{"formula": "Mg2VCl6", "sg": "C2/m", "xc": "Boltzmann equation in r²SCAN+U+rVV10", "κC/(κP + κC) at room temperature (r2SCAN+U phonon BTE) [%]": 3.00, "ratio of maximum to minimum directional lattice thermal conductivity at room temperature from r2SCAN+U with van der Waals corrections": 9.4, "vdW-corrected r2SCAN+U average fractional phonon linewidth at room temperature [%]": 1.6}
{"formula": "Hf2AlN MAX phase", "xc": "Eliashberg theory (on r²SCAN's linear response, with PBEsol's spin-orbit correction)", "electronic heat capacity coefficient calculated with r2SCAN, after any correction for spin-orbit interaction [mJ/(mol K²)]": 4.15, "Tc (anisotropic Eliashberg, r2SCAN, any SOC correction included) [K]": 0.0, "electron-phonon coupling parameter λel-ph": 0.33, "isotropic Eliashberg Tc [K]": 0.0, "λ⟨ω²⟩ (r2SCAN, with any SOC correction) [meV²]": 340, "α²F-weighted log-average phonon energy from r2SCAN, including any correction for SOC [meV]": 23.2}
{"formula": "(310)-oriented tetragonal Hf4NbN4 surface", "sg": "I4/m, No. 87", "xc": "DFT (r2SCAN)", "work function φ [eV]": 2.72}
{"formula": "TiCu5", "sg": "F-43m", "xc": "DFT (r2SCAN)", "superconducting gap variation across the Fermi surface (r2SCAN, SOC-corrected where applicable) [%]": 36, "defect-free London length λL calculated with r2SCAN, including the spin-orbit correction if any [nm]": 71, "clean-limit coherence length (r2SCAN, with any SOC correction) [nm]": 29, "λ⟨ω²⟩ (r2SCAN, with any SOC correction) [meV²]": 266, "α²F-weighted log-average phonon energy from r2SCAN, including any correction for SOC [meV]": 15.6}
{"formula": "orthorhombic CuS", "sg": "Cmcm", "xc": "anisotropic Eliashberg theory in PBEsol", "Tc obtained by solving the anisotropic Eliashberg equations [K]": 0.0, "experimental value": "superconducting temperature 1.6 K"}
{"formula": "orthorhombic ordered Hg0.25Cd0.75S", "sg": "Pmn21, No. 31", "xc": "AMSET without the carriers' screening of phonons (r²SCAN's bands fitted to HSE06's, with spin-orbit coupling)", "hole mobility at 600 K (AMSET) [cm2/V·s]": 5, "AMSET power factor S²σ at optimal hole doping at 600 K [μW/(cm K²)]": 9.4, "p-type Seebeck coefficient S (10¹⁹ cm⁻³, 600 K, AMSET) [μV K⁻¹]": 479, "dimensionless figure of merit at 600 K, optimized over hole concentration, for an assumed phonon thermal conductivity": 0.41, "hole drift mobility along the second-best axis at T = 600 K from AMSET [cm2/V·s]": 5, "inverse hole lifetime due to polar phonons in the impurity-free crystal at 600 K [per ps]": 296.1}
{"formula": "monoclinic K2CdSnO4", "sg": "C2, No. 5", "xc": "r²SCAN, of the electrons alone, at long wavelengths", "optical birefringence": 0.048, "index of refraction": 1.816}
{"formula": "tetragonal LiNiCoF6", "sg": "P42nm, No. 102", "xc": "hybrid DFT (HSE06)", "remark": "without scattering by spins", "phonon thermal conductivity along a at room temperature from the BTE with HSE06 force constants [W/m-K]": 4.53, "b-axis lattice thermal conductivity at room temperature (HSE06, phonon BTE) [W/m-K]": 4.53, "phonon thermal conductivity along c at room temperature from Boltzmann transport calculations with the HSE06 hybrid functional [W/m-K]": 4.35, "Tr(κL)/3 of the isotope-pure crystal at room temperature from the phonon Boltzmann equation with HSE06 [W/m-K]": 4.50, "lattice contribution to the thermal conductivity at room temperature, maximum over all directions (Boltzmann transport, HSE06) [W/m-K]": 4.53}
{"formula": "monoclinic ordered ZnSiSb0.5P1.5", "sg": "C2, No. 5", "xc": "DFT (r2SCAN)", "mean atomic volume [Å³/atom]": 20.8}
{"formula": "trigonal Sr9Sn3N2", "sg": "P-3m1, No. 164", "xc": "DFT (r2SCAN)", "calculated density [g/cm³]": 4.45, "signed distance to the hull of all other phases (positive above) [meV per atom]": -21, "crystal binding energy relative to isolated atoms [eV atom⁻¹]": 3.33, "electronic density of states at the Fermi level N(EF) [per eV per atom]": 0.49}
{"formula": "orthorhombic Ga8GeO14", "sg": "Pmc21, No. 26", "xc": "r²SCAN with independent particles and HSE06's gap, where absorption reaches 1 per μm", "remark": "0.49 eV above the gap", "absorption onset (α = 1 μm⁻¹) [eV]": 3.88}
{"formula": "hexagonal YAgSi", "sg": "P-62m, No. 189", "xc": "DFT (r2SCAN)", "spin polarization of the current (negative for minority spin) [%]": 0.00, "smallest unscreened plasma frequency for any polarisation direction [eV]": 0.99, "largest principal plasma frequency [eV]": 1.79, "ρ × λ [10⁻¹⁶ Ω m²]": 99.4, "ρ × λ (best axis) [10⁻¹⁶ Ω m²]": 61.5, "ρ0λ along the worst transport axis [10⁻¹⁶ Ω m²]": 143.8}
{"formula": "cubic LuIr7", "sg": "Fm-3m, No. 225", "xc": "DFT (r2SCAN)", "shear modulus of elasticity [GPa]": 191, "elastic modulus (E) [GPa]": 475}
{"formula": "orthorhombic ScRhH3", "sg": "Cmcm, No. 63", "xc": "DFT (r2SCAN)", "calculated density [g/cm³]": 5.77, "signed distance to the hull of all other phases (positive above) [meV per atom]": -75, "crystal binding energy relative to isolated atoms [eV atom⁻¹]": 3.92, "electronic density of states at the Fermi level N(EF) [per eV per atom]": 0.12}
{"formula": "monoclinic SrSbBr", "sg": "C2/m, No. 12", "case": "temperature: 300", "xc": "Boltzmann equation in r²SCAN+rVV10", "mean relative phonon linewidth at room temperature (dispersion-corrected r2SCAN) [%]": 1.6, "fractional contribution of intermode tunnelling to κph at room temperature from the phonon Boltzmann equation in r2SCAN [%]": 5.14}
{"formula": "tetragonal TaMo2", "sg": "I4/mmm, No. 139", "xc": "DFT (r2SCAN)", "magnetic moment [μB/atom]": 0.00}
{"formula": "KIn2Sn3", "sg": "P-3m1", "xc": "r²SCAN+rVV10", "shear modulus of elasticity [GPa]": 6, "elastic modulus (E) [GPa]": 18}
{"formula": "CaGa2Te4", "sg": "Cccm", "case": "(010) surface", "xc": "r²SCAN+rVV10", "E_surf [J/m^2]": 0.42}
{"formula": "Y6MoO12", "sg": "R-3", "xc": "r²SCAN+rVV10", "ΔEf [eV atom⁻¹]": -3.62}
{"formula": "Mg2HgCdSe4", "sg": "I-42m", "xc": "r²SCAN's bands fitted to HSE06's (with spin-orbit coupling)", "bandgap of the input band structure (HSE06 with SOC) [eV]": 1.88}
{"formula": "tetragonal Pr5GeSi2", "sg": "I4/mcm, No. 140", "xc": "DFT (r2SCAN)", "mean atomic volume [Å³/atom]": 27.6}
{"formula": "rhombohedral strontium orthoborate", "sg": "R-3c, No. 167", "xc": "DFT (r2SCAN)", "calculated density [g/cm³]": 4.26, "signed distance to the hull of all other phases (positive above) [meV per atom]": -80, "crystal binding energy relative to isolated atoms [eV atom⁻¹]": 6.26}
{"formula": "monoclinic Sn3S4", "sg": "C2/m, No. 12", "xc": "r²SCAN's bands fitted to HSE06's (with spin-orbit coupling)", "bandgap of the input band structure (HSE06 with SOC) [eV]": 0.73}
{"formula": "monoclinic Na2ZnSi2O6", "sg": "C2/c, No. 15", "xc": "time-dependent r²SCAN", "energy of the dominant peak in the electron energy-loss spectrum from time-dependent DFT [eV]": 21.5}